Calculated properties

compound	space group	case	method	result	measured
Pt	Fm-3m	+1.5% biaxial strain in the (001) plane	DFT-r2SCAN	DOS within ~0.2 eV of EF 1.737 states/eV per atom; mean magnitude of the group velocity on the Fermi surface 4.265 10⁵ m/s; directionally averaged bare plasma frequency 8.813 eV; free-carrier plasma energy in the ab plane 8.799 eV; c-axis unscreened plasma energy 8.841 eV; direction-averaged ρλ 3.691 10⁻¹⁶ Ω m²	unstrained Pt (Fm-3m): plasma energy = 5.15 eV (Drude fit by eye to infrared optical constants); unstrained Pt (fcc, Fm-3m): plasma energy = 5.15 eV (optical)
Mo2Ti	I4/mmm	-	PBEsol+SOC	DOS within ~0.2 eV of EF 0.768 states/eV per atom; mean magnitude of the group velocity on the Fermi surface 4.959 10⁵ m/s	-
hcp La	-	-1.5% biaxial strain in the (10-10) plane	DFT-PBE	DOS within ~0.2 eV of EF 1.883 states/eV per atom	-
In3STe2	P-3m1	-	DFT-PBE	DOS within ~0.2 eV of EF 0.454 states/eV per atom	-
ZnLa	Pm-3m	-	DFT-r2SCAN	DOS within ~0.2 eV of EF 1.004 states/eV per atom; mean magnitude of the group velocity on the Fermi surface 4.113 10⁵ m/s	-
inverse perovskite InSc3N	-	-	DFT-PBEsol	DOS within ~0.2 eV of EF 0.459 states/eV per atom; directionally averaged bare plasma frequency 2.965 eV; direction-averaged ρλ 19.87 10⁻¹⁶ Ω m²	-
WAs2	C2/m	-	DFT (LDA)	DOS within ~0.2 eV of EF 0.381 states/eV per atom	-
bcc Na	-	+6.75% shear strain between [110] and [001]	DFT-PBE	DOS within ~0.2 eV of EF 0.458 states/eV per atom; mean magnitude of the group velocity on the Fermi surface 10.71 10⁵ m/s; directionally averaged bare plasma frequency 6.051 eV; direction-averaged ρλ 13.92 10⁻¹⁶ Ω m²; total energy per atom referenced to zero strain 2.377 meV/atom; σ_shear 0.382 GPa	unstrained Na (bcc, Im-3m): plasma energy = 5.71 eV (optical)
Al6WNb	Cmmm	-	WC	DOS within ~0.2 eV of EF 0.368 states/eV per atom	-
MoTiN2	P-6m2	-	DFT-PBE	DOS within ~0.2 eV of EF 0.601 states/eV per atom; mean magnitude of the group velocity on the Fermi surface 2.535 10⁵ m/s	-
Ti2CGe MAX phase	-	-	DFT-r2SCAN	DOS within ~0.2 eV of EF 0.395 states/eV per atom	-
fluorite-type TiH2	-	-3% biaxial strain in the (001) plane	DFT-PBEsol	DOS within ~0.2 eV of EF 0.376 states/eV per atom; mean magnitude of the group velocity on the Fermi surface 2.496 10⁵ m/s; directionally averaged bare plasma frequency 3.103 eV; free-carrier plasma energy in the ab plane 3.228 eV; c-axis unscreened plasma energy 2.837 eV; direction-averaged ρλ 15.39 10⁻¹⁶ Ω m²	-